Ba1 Fe2 O1 S2 in Pmmn, No. 59; SCAN (remark: doubtful: it includes the strain energy of another functional's geometry); formation energy -1.49 eV per atom
AuGa2 in I4/mcm; PET-MAD-S 1.6 (machine-learned potential) (remark: doubtful: it relaxed to a cell whose proportions differ from the given one's by over 8%); volume 17.8 Å³ per atom [measured: AuGa2 (Fm-3m): volume 18.57 Å³/atom (diffraction)]
Hf3 S5 Se1 in P3m1, No. 156; PET-OMAD-S+D3(BJ) (machine-learned potential); volume 20.6 Å³ per atom
CdSe (cadmium(II) selenide) in P3₂21, No. 154; PET-MAD-S 1.6 (machine-learned potential); elastic constant C44 19.45 GPa
BaZnF₄ (barium zinc fluoride) in Cmc2₁, No. 36, -0.5% axial strain in the [100] direction; DFT (r2SCAN) (remark: without LO-TO splitting); highest zone-center phonon frequency 482 cm⁻¹
Co2 Ni1 Te4 in Fd3̄m, No. 227; DFT-LDA; lowest optical phonon at the zone centre (negative if imaginary) 89.21 cm⁻¹
Al1 As3 In2 in I4̄m2, No. 119; DFT (r2SCAN); lowest optical phonon at the zone centre (negative if imaginary) 55.15 cm⁻¹
Cd3 Se2 Te2 Zn1 in Cm, No. 8, -2% axial strain in the [001] direction; HSE06@PBE; theoretical smallest direct gap 1.257 eV
Ba4 Hf1 O12 Ti2 Zr1 in Amm2, No. 38, (100)-plane biaxial strain: -1%; DFT (PBE); energy relative to the unstrained cell 2.381 meV/atom; mean in-plane stress, positive in tension -2.745 GPa
In1 N4 Sc3 in C2/m, No. 12, (001)-plane biaxial strain: +1.5%; DFT (PBE); lowest optical phonon at the zone centre (negative if imaginary) 115.0 cm⁻¹; mean electronic relative permittivity 9.739; long-wavelength refractive index (mean over directions) 3.121
Bi4 S1 Se2 Te3 in Pm, No. 6, -2% axial strain in the [001] direction; PBEsol+D3(BJ); theoretical band gap 0.39 eV
Mg1 O6 Zn5 in P3m1, No. 156, (0001)-plane biaxial strain: +1%; DFT (PBE); theoretical smallest direct gap 0.970 eV
K2CoPdF6 in P4/mmm; CHGNet 0.3.0 (machine-learned potential); volume 15.2 Å³ per atom
ilmenite-type LiTaO3 in R-3, +3.6% shear strain between [11-20] and [0001]; r²SCAN+rVV10; theoretical smallest direct gap 4.932 eV [measured: unstrained LiTaO3 (R3c): smallest direct gap 4.9 eV (298 K)]
Mg1 S2 Se1 Zn2 in P3m1, No. 156, (0001)-plane biaxial strain: -3%; HSE06@PBE; theoretical smallest direct gap 2.588 eV
TiMoN in C2/c; PET-OMAD-S (machine-learned potential); volume 11.8 Å³ per atom